Q: What does HSE give for ScAgCuSi (scandium silver copper silicide) in F-43m (remark: without LO-TO splitting)?
A: The highest optical phonon frequency at Γ is 247 cm-1.

Task: estimate the HSE result for Ti4ZrN4 (titanium zirconium nitride) in I4/m (ε_biax = -4.5% in the (001) plane) (remark: doubtful: the average over energy may be far from the value at the Fermi level itself, and can even change the other way).
Answer: mean density of states in a window of roughly ±0.2 eV centred on EF 0.341 states/eV per atom

Q: What does GGA-PBEsol give for Cs2HgSnS4 in C2?
A: The lowest optical-branch frequency at the BZ center (negative for an imaginary mode) is 31.47 cm-1, the mean clamped-ion dielectric constant is 5.245 and the long-wavelength index of refraction (isotropic average) is 2.290.

Task: estimate the LDA result for BiInS3 (bismuth indium sulfide) in Cmc2_1.
Answer: calculated lowest direct band-gap energy E_dir 1.507 eV
In experiments on BiInS3 (Pnma), the band gap is 1.3 eV (film, 500 nm, optical absorption).

Q: What does r2SCAN+rVV10 give for intermetallic VCu3 in Pm-3m?
A: The net magnetic moment μ is 0.82 μB per atom.

Task: estimate the PET-OMAD-S (machine-learned potential) result for WSnO4 in Pnna (+2.25% biaxial strain in the (100) plane).
Answer: strain energy 6.781 meV/atom and half-trace of the in-plane stress tensor (compression negative) 3.442 GPa

Q: What does GGA-PBEsol give for Hf4ZnO2S in P-6m2?
A: The bulk modulus B is 166 GPa.

Task: estimate the SCAN result for TiNbMoCo in F-43m.
Answer: net magnetic moment μ 0.16 μB per atom

Task: estimate the GGA-PBEsol result for Li2SiSe3 in Imm2 (on the lattice of Li2GeSe3) (remark: without LO-TO splitting).
Answer: highest optical phonon frequency at Γ 467 cm-1

Task: estimate the HSE result for B3Al4P3As4 in R3m.
Answer: calculated lowest direct band-gap energy E_dir 1.400 eV

Task: estimate the r²SCAN result for Al4N3P in Pmm2.
Answer: mean density of states in a window of roughly ±0.2 eV centred on EF 0.053 states/eV per atom

Q: What does HSE give for Al3BN2As2 in P3m1?
A: The mean density of states in a window of roughly ±0.2 eV centred on EF is 0.059 states/eV per atom, the modulus of rigidity (Hill average) is 75.54 GPa, the Hill Young's modulus EH is 190.2 GPa, the elastic modulus C11 is 244.2 GPa, the elastic modulus C12 is 70.67 GPa and the elastic modulus C13 is 64.01 GPa.

Task: estimate the AM05 result for tetragonal tungsten trioxide in P4/ncc (uniaxially strained by +1.5% along [110]).
Answer: strain energy 1.582 meV/atom and uniaxial stress σ (positive in tension) 2.046 GPa

Task: estimate the r2SCAN+D3(BJ)-ATM+SOC result for BeCdZn2Se4 in R3m (on the lattice of BeCdZn2S4).
Answer: calculated band-gap energy 1.90 eV

Q: What does TM give for intermetallic MoCuAl2 in P4/mmm?
A: The cell volume per atom is 13.8 Å³ per atom.

Task: estimate the LDA result for intermetallic VWMoRu in F-43m.
Answer: elastic modulus C44 118.7 GPa, isotropic Poisson ratio (VRH) 0.319, aggregate compressional wave velocity VP 6.062 km/s, polycrystalline transverse sound velocity 3.124 km/s and elastic-constant Debye temperature TD 431.4 K